Q: What does DFT-PBEsol give for Sc3AlN4 in Cmmm, orthorhombic (biaxial ε∥ = +1.6%, (001) plane)?
A: The calculated Eg (direct) is 0.168 eV.

Task: estimate the HSE06@PBE result for Ge3Hf3N8 in R3, rhombohedral.
Answer: calculated Eg (direct) 2.323 eV

Task: estimate the PBE+D3 result for In4Al3P3As4 in R3m, rhombohedral (biaxial ε∥ = +0.5%, (0001) plane).
Answer: calculated Eg (direct) 0.490 eV

Q: What does B3LYP give for Ga2AlInO6 in Cm, monoclinic?
A: The calculated Eg (direct) is 4.234 eV.

Q: What does GW (G0W0 from PBE) give for Ga2AlSb3 in I-4m2?
A: The calculated Eg (direct) is 0.764 eV.

Q: What does HSE06@PBE give for beta-tridymite SiO2 (under +2.25% shear between [0001] and [1-100])?
A: The calculated Eg (direct) is 7.127 eV.
In experiments on unstrained SiO2 (P42/mnm), the optical gap is 8.75 eV (single crystal, 290 K, optical absorption threshold).

Task: estimate the HSE06@PBE result for cubic LaAlO3 in Pm-3m, cubic ((001) in-plane biaxial strain of +2.4%, no out-of-plane cell relaxation).
Answer: calculated Eg (direct) 5.120 eV
Experimentally, unstrained LaAlO3 (R-3c) has a band gap of 5.6 eV (single crystal, optical measurement).

Task: estimate the rev-vdW-DF2 result for SnSc2Te4 in R-3m, rhombohedral (in the GeSc2Te4 lattice).
Answer: calculated Eg (direct) 0.642 eV

Task: estimate the HSE06@PBE result for Ba2SI2 in Ibam, orthorhombic (ε_[010] = +3%, uniaxial).
Answer: calculated Eg (direct) 3.592 eV

Task: estimate the HSE06@PBE result for WMo3Se2Te6 in P3m1, trigonal.
Answer: calculated Eg (direct) 0.898 eV

Q: What does B3LYP give for zinc-blende InSb (external pressure of 4 GPa)?
A: The calculated Eg (direct) is 0.842 eV.
When InSb (zincblende, F-43m) at ambient pressure is measured, the band gap is 0.18 eV (298 K).

Task: estimate the GW (G0W0 from PBE) result for zinc-blende CdTe in F-43m (+1% biaxial strain in the (110) plane).
Answer: calculated Eg (direct) 1.349 eV
Experimentally, unstrained CdTe (F-43m) has a band gap of 1.45 eV (bulk).